{"compound": "ZnCaO2", "space_group": "Pna2_1, orthorhombic", "system": "calcium antisite on the zinc site, under the most favorable growth conditions for the defect", "method": "r²SCAN with HSE06 band edges", "defect formation energy E^f for a mid-gap Fermi level [eV]": 0.60}
{"compound": "IrAsS4", "space_group": "C2/m, monoclinic", "method": "r²SCAN+rVV10", "V_zz(Ir) [×10²¹ V/m²]": 9.22, "electric field gradient asymmetry η at the iridium nucleus": 0.74, "Ir quadrupolar coupling magnitude [MHz]": 182, "highest nuclear quadrupole resonance frequency of iridium [MHz]": 98.9}
{"compound": "NbIr2Pt", "space_group": "P4/mmm", "system": "193Ir Mössbauer spectrum", "method": "r2SCAN", "nuclear quadrupole splitting of Ir [mm/s]": 0.85, "V_zz(Ir) [×10²¹ V/m²]": 5.19, "electric field gradient asymmetry η at the iridium nucleus": 0.64}
{"compound": "Fe(C4H4N8)(SCN)2·2H2O", "space_group": "P-1, triclinic", "method": "r²SCAN+SOC", "remark": "The undoped crystal's own electrons and holes change the coefficient by 10 μV/K or more up to 10¹⁹ per cm³ at 600 K and up to 10²⁰ at 900 K, and the second set's often at heavier doping and lower temperature too. Those values hang on the gap, and on giving electrons and holes the same relaxation time. r2SCAN usually makes a gap too narrow; The holes are so heavy that they may hop rather than move in bands, which the calculation assumes", "Seebeck coefficient S of the undoped material in its most conductive direction at 300 K [μV K⁻¹]": 637, "Seebeck coefficient S of the undoped material at 300 K along the axis of second-highest conductivity [μV K⁻¹]": -577}
{"compound": "MoSi2N4 on BiTeCl", "method": "r²SCAN+rVV10", "remark": "unreliable, as it has next to no gap", "interface dipole [eV]": -0.043}
{"compound": "InAu2Ca5", "space_group": "I4/mcm, tetragonal", "method": "r2SCAN", "V_zz(Au) [×10²¹ V/m²]": -15.5, "electric field gradient asymmetry η at the gold nucleus": 0.14, "Au quadrupolar coupling magnitude [MHz]": 205, "highest nuclear quadrupole resonance frequency of gold [MHz]": 103}
{"compound": "CaAg2V4O12", "space_group": "P4/nbm", "method": "r²SCAN+SOC", "remark": "The holes are so heavy that they may hop rather than move in bands, which the calculation assumes", "σ_aa/τ at zero doping and T = 900 K [×10¹⁸ per Ω m s]": 2.3e-05}
{"compound": "ZnSrBa4", "space_group": "P4/mmm, tetragonal", "method": "r2SCAN", "V_zz(Sr) [×10²¹ V/m²]": -2.33, "Sr quadrupolar coupling magnitude [MHz]": 17.2, "highest nuclear quadrupole resonance frequency of strontium [MHz]": 2.86, "V_zz(Zn) [×10²¹ V/m²]": 1.79, "Zn quadrupolar coupling magnitude [MHz]": 5.29, "highest nuclear quadrupole resonance frequency of zinc [MHz]": 1.59}
{"compound": "Hf2ON2", "space_group": "P1", "system": "C on N's site, site 1a at 0.5 0.26 0.03, in the growth that favours it most", "method": "r²SCAN with HSE06 band edges", "remark": "further charges may be stable", "defect formation energy at the valence band maximum (q = +3) [eV]": -0.28, "defect formation energy at the valence band maximum (q = 0) [eV]": 3.03, "defect formation energy at the valence band maximum (q = -1) [eV]": 4.04}
{"compound": "Al3Ag2IrZrHf2", "space_group": "Amm2, orthorhombic", "system": "193Ir Mössbauer spectroscopy", "method": "r2SCAN", "nuclear quadrupole splitting of Ir [mm/s]": -2.22, "V_zz(Ir) [×10²¹ V/m²]": -14.4, "electric field gradient asymmetry η at the iridium nucleus": 0.04}
{"compound": "Pd2PtCu", "space_group": "Cmmm", "method": "r2SCAN", "V_zz(Pd) [×10²¹ V/m²]": -0.87, "Pd quadrupolar coupling magnitude [MHz]": 13.9, "highest nuclear quadrupole resonance frequency of palladium [MHz]": 3.84, "V_zz(Pt) [×10²¹ V/m²]": 2.05, "electric field gradient asymmetry η at the platinum nucleus": 0.31}
{"compound": "MgTeO4", "space_group": "P2/c, monoclinic", "system": "missing magnesium atom", "method": "r²SCAN with HSE06 band edges", "remark": "further charges may be stable", "number of unpaired electrons per defect of charge 0": 2}
{"compound": "ReCdRa2O6", "space_group": "Fm-3m, cubic", "method": "r²SCAN shifted to the HSE06 gap", "589 nm refractive index": 0.72}
{"compound": "PtGeS3", "space_group": "C2/m, monoclinic", "method": "HSE06+SOC", "intrinsic Seebeck coefficient at 900 K with DOS scattering [μV K⁻¹]": -1055}
{"compound": "AlRu3Mn2", "space_group": "Cmmm, orthorhombic", "method": "r²SCAN+SOC", "magnetic anisotropy constant K [MJ/m³]": 0.50, "E_MAE [meV per magnetic atom]": 0.12}
{"compound": "natrotantite (Ta4Na2O11)", "system": "tungsten at the tantalum position, crystallographic site 6b, atomic coordinates (0, 0, 0)", "method": "r²SCAN with HSE06 band edges", "(1+/0) CTL above the VBM [eV]": 4.07, "(1+/0) CTL below the CBM [eV]": 0.95, "(0/1-) CTL above the VBM [eV]": 4.28, "(0/1-) CTL below the CBM [eV]": 0.73, "(1-/2-) CTL above the VBM [eV]": 4.58, "(1-/2-) CTL below the CBM [eV]": 0.43}
{"compound": "Y3Mg3CuAgAu", "space_group": "P-6", "method": "r2SCAN", "V_zz(Au) [×10²¹ V/m²]": 18.1, "electric field gradient asymmetry η at the gold nucleus": 0.00, "Au quadrupolar coupling magnitude [MHz]": 239, "highest nuclear quadrupole resonance frequency of gold [MHz]": 119}
{"compound": "ordered Sc0.5Al0.5N", "space_group": "Pmc2_1, orthorhombic", "system": "oxygen at the nitrogen position, 2b (0.5 0.36 0.1), allowed μ_i giving the lowest defect E_form", "method": "r²SCAN with HSE06 band edges", "defect formation energy at the valence band maximum (q = 0) [eV]": 1.07}
{"compound": "zinc blende Ge0.5Si0.5", "system": "silver at the germanium position, under the most favorable growth conditions for the defect", "method": "r²SCAN with HSE06 band edges", "defect formation energy at the valence band maximum (q = -1) [eV]": 3.07, "defect formation energy at the valence band maximum (q = -2) [eV]": 4.07, "defect formation energy at the valence band maximum (q = -3) [eV]": 5.59}
{"compound": "ScAgP2O7", "space_group": "C2, monoclinic", "method": "r2SCAN", "r.m.s. amplitude of vibration of silver parallel to the a axis at 298 K [Å]": 0.175, "u_rms(Ag) along b at 298 K [Å]": 0.098, "rms vibrational amplitude of silver in the c direction at 298 K [Å]": 0.217, "r.m.s. amplitude of vibration of scandium parallel to the a axis at 298 K [Å]": 0.073, "u_rms(Sc) along b at 298 K [Å]": 0.072, "rms vibrational amplitude of scandium in the c direction at 298 K [Å]": 0.069}
{"compound": "GaCr2V", "space_group": "P4_2/mmc, tetragonal", "method": "r2SCAN", "magnetic moment [μB per atom]": 0.00}
{"compound": "AlCoTa", "space_group": "Cmcm, orthorhombic", "method": "r²SCAN+SOC", "magnetic anisotropy constant K [MJ/m³]": 0.31, "E_MAE [meV per magnetic atom]": 0.082}
{"compound": "Mg3Se2S", "space_group": "Cc, monoclinic", "method": "r²SCAN+rVV10", "√⟨u²⟩ per Cartesian component for Mg at 298 K [Å]": 0.119, "√⟨u²⟩ per Cartesian component for Se at 298 K [Å]": 0.112, "√⟨u²⟩ per Cartesian component for S at 298 K [Å]": 0.109}
{"compound": "IrRh6Ni", "space_group": "P4/mmm, tetragonal", "system": "193Ir Mössbauer spectroscopy", "method": "r2SCAN", "nuclear quadrupole splitting of Ir [mm/s]": -0.21, "V_zz(Ir) [×10²¹ V/m²]": -1.36, "electric field gradient asymmetry η at the iridium nucleus": 0.00}
{"compound": "Cu3SbSe3", "space_group": "Pnma", "system": "on the r2SCAN structure", "observed": "optical gap 0.95 eV (roughly, from a Tauc plot for an indirect gap, at room temperature, by optical absorption, on a powder)", "method": "G0W0 and the Wannier-Mott model, for the lowest exciton, which may be dark or indirect", "remark": "estimated for the indirect exciton, with the direct one at 1.40 eV, and with the binding by the Wannier–Mott model", "calculated optical gap [eV]": 1.26}
{"compound": "Cs2AgCrBr6", "space_group": "Fm-3m", "method": "r²SCAN+SOC", "bromine orbital moment m_orb for S ∥ c [μB]": 0.002, "m_orb(Br) for M ∥ a [μB]": 0.002}
{"compound": "BaPdP2O8", "space_group": "C2/m, monoclinic", "method": "r2SCAN", "r.m.s. amplitude of vibration of barium parallel to the a axis at 298 K [Å]": 0.111, "u_rms(Ba) along b at 298 K [Å]": 0.118, "rms vibrational amplitude of barium in the c direction at 298 K [Å]": 0.083, "r.m.s. amplitude of vibration of palladium parallel to the a axis at 298 K [Å]": 0.063, "u_rms(Pd) along b at 298 K [Å]": 0.056, "rms vibrational amplitude of palladium in the c direction at 298 K [Å]": 0.068}
{"compound": "hexagonal antiperovskite Ba3SbN", "space_group": "P63/mmc", "system": "La on Ba's site, in the growth that favours it most", "method": "r²SCAN+rVV10 with HSE06 band edges", "remark": "further charges may be stable", "defect formation energy at the valence band maximum (q = +1) [eV]": -0.80, "defect formation energy at the valence band maximum (q = 0) [eV]": 0.62}
{"compound": "MgBiF6", "space_group": "R-3, rhombohedral", "method": "HSE06", "largest sphere-integrated Bi moment magnitude [μB]": 0.16, "largest sphere-integrated F moment magnitude [μB]": 0.12}
{"compound": "chalcopyrite BeGeN2", "system": "manganese at the germanium position, chemical potentials set by the host's decomposition products", "method": "r²SCAN with HSE06 band edges", "defect formation energy at the valence band maximum (q = +3) [eV]": 0.35, "defect formation energy at the valence band maximum (q = +2) [eV]": -0.11, "defect formation energy at the valence band maximum (q = +1) [eV]": -0.17}
{"compound": "Pnma MoO3(100)/R-3m Bi2Te3(0001) stack", "method": "r²SCAN+rVV10 with HSE06 band edges", "VBO (MoO3 relative to Bi2Te3) [eV]": -2.58, "CBO (MoO3 relative to Bi2Te3) [eV]": 0.54}
{"compound": "Ir3NiBa2O12", "space_group": "C2/m, monoclinic", "method": "r²SCAN+U", "magnitude of the Ni spin magnetic moment with spin-orbit coupling [μB]": 0.14, "net spin magnetisation including spin-orbit coupling [μB per formula unit]": 0.54}